Calculated properties

r2SCAN+rVV10 gives K3Au2Tl3 [P-62m] a density of 7.31 g/cm3, an E_coh of 2.33 eV atom⁻¹ and a N(E_F) of 0.588 per eV per atom. DFT-r2SCAN predicts that ThMn2Al2Si [Cmmm] has an E_f of -0.42 eV atom⁻¹. DFT-r2SCAN gives Sr14C38P7 [P-3] (wavelength: 633, thickness: 10) a minimum ħω_p over polarizations of 0.41 eV, a plasma frequency anisotropy ω_p,mid/ω_p,max along the principal axes of 1, a photon-energy span of the optically clear window above the lowest-lying plasmon mode of 0.00 eV, a reflectance R at λ = 633 nm of 15 %, a plasmonic quality factor −ε_1/ε_2 at 633 nm of 0.00 and a lightness L* of 49. DFT-r2SCAN predicts that SrPt2Al2 [I4/mmm] has a density of 8.91 g/cm3, a ΔE vs. competing phases of -32 meV atom⁻¹, an E_coh of 5.14 eV atom⁻¹ and a N(E_F) of 0.41 per eV per atom. DFT-r2SCAN gives Nb5B8Cl2 [R-3m] a spin polarization of the current (negative for minority spin) of 0.0 % and a plasma frequency anisotropy (ω_p,max − ω_p,min) of 4.97 eV. r2SCAN+rVV10 gives Cs2HfS3 [Cmcm] a total magnetic moment per atom of 0.00 μB/atom. DFT-r2SCAN gives ordered Ga0.5Al0.5Se [R3m] (gap: HSE06, wavelength: 589, thickness: 500) a calculated Kane energy E_P of the lowest direct interband transition of 2.88 eV. DFT-r2SCAN gives Rb3AgO [Pm-3m] a high-frequency dielectric constant ε_∞ of 5.42, a lowest optic-mode frequency ω_opt,min of 36 cm^-1, a top of the phonon spectrum at Γ with the LO–TO correction applied of 226 cm^-1 and an Ag vibrational wavenumber (in phase with its own images) of 40 cm^-1. DFT-r2SCAN predicts that Li17Sr6Rh6 [Fm-3m] has a volume of 20.1 Å3/atom. r2SCAN+rVV10 predicts that RuRhSb2 [P21] has a volume of 17.8 Å3/atom. DFT-r2SCAN predicts that KNaTa2O6 [R3] has a density of 6.91 g/cm3, a ΔE vs. competing phases of 14 meV atom⁻¹ and an E_coh of 6.39 eV atom⁻¹. DFT-r2SCAN gives AcRu2In2B [Cmcm] a density of 9.49 g/cm3, a ΔE vs. competing phases of 68 meV atom⁻¹, an E_coh of 4.91 eV atom⁻¹ and a N(E_F) of 0.49 per eV per atom. DFT-r2SCAN predicts that HfMoRe [Imma] has a total magnetic moment per atom of 0.00 μB/atom. an independent-particle absorption spectrum (r2SCAN, shifted to G0W0's gap) gives CaMgSi [P4/nmm] (remark: on G0W0's gap) an optical birefringence at 1064 nm of 0.122 and a refractive index at 1064 nm of 3.88. DFT-r2SCAN gives NbTc2Ge [P63/mmc] a volume of 16.1 Å3/atom. r2SCAN+rVV10 gives SrPdBi [Pnma] an E_f of -0.83 eV atom⁻¹. HSE06, of the electrons alone, at long wavelengths predicts that Al10SiO17 [P63mc] has a n of 1.609 and a birefringence of 0.057. DFT-r2SCAN gives Au3NbTe4 [P-43m] (temperature: 300, carriers: electrons, doping: 19) an AMSET input high-frequency relative permittivity of 9.7, a zero-frequency dielectric constant ε(0) given to AMSET of 10.6, a polar phonon effective energy ħω_eff of 10 meV and a longitudinal elastic stiffness given to AMSET of 54 GPa. DFT-r2SCAN predicts that SbB5O8F2 [Cmc21] has an E_f of -2.48 eV atom⁻¹. derived from r2SCAN and from Eliashberg theory (on PBEsol's linear response) gives NbOs3 [Pm-3m] a superconducting thermodynamic critical field B_c at T = 0 K of 144 mT. DFT-HSE06 gives Pt3Sn2Se6 [P3m1] an E_f of -0.53 eV atom⁻¹. G₀W₀@r2SCAN (with r2SCAN's spin-orbit coupling added) gives Tl3ReO5 [I4mm] a calculated G0W0+SOC direct band gap of 3.44 eV and a calculated G₀W₀+SOC gap difference E_g(direct) − E_g(fundamental) of 0.35 eV. DFT-r2SCAN predicts that PdAg2H2 [P-3m1] has a volume of 11.2 Å3/atom. DFT-r2SCAN gives CoAlF6 [R-3] (spin polarization neglected) an E_f of -2.96 eV atom⁻¹. DFT-r2SCAN predicts that TaAu2 [I4/mmm] has a volume of 17.4 Å3/atom. DFT-r2SCAN predicts that Cs2Bi2ZrO6 [R-3m] has a density of 6.26 g/cm3, a ΔE vs. competing phases of 85 meV atom⁻¹ and an E_coh of 4.60 eV atom⁻¹. DD-r2SCANH with spin-orbit coupling predicts that KLi2LaF6 [P4/mmm] has a calculated bandgap energy of 11.18 eV. DFT-r2SCAN gives PbPdF4 [I4/mcm] (temperature: 300) a Γ_4ph/Γ_total of heat-carrying phonons at 300 K (r2SCAN, BTE) of 14 % and a mean free path above which phonons carry half of the heat at 300 K (Boltzmann transport, r²SCAN) of 12.0 nm. As measured, CsPbF3 (Pm-3m) has a density of 6 g/cm³. rev-vdW-DF2 predicts that cubic CsPbF3 [Pm-3m] has a density of 5.77 g/cm3 and a ΔE vs. competing phases of 9 meV atom⁻¹. DFT-r2SCAN predicts that Cs3Au3Bi2 [R-3m] has an AMSET input high-frequency relative permittivity of 8.3, a deformation potential constant for holes of 0.7 eV and a Fröhlich scattering fraction for holes in the impurity-free crystal at 600 K of 91 %. In experiments on KSbP2S6 (P21), the volume is 24.63 Å³/atom (293 K, diffraction). r2SCAN+rVV10 predicts that KSbP2S6 [P21] has a volume of 24.4 Å3/atom. DFT-r2SCAN predicts that YAu2 [I4/mmm] has a volume of 20.9 Å3/atom.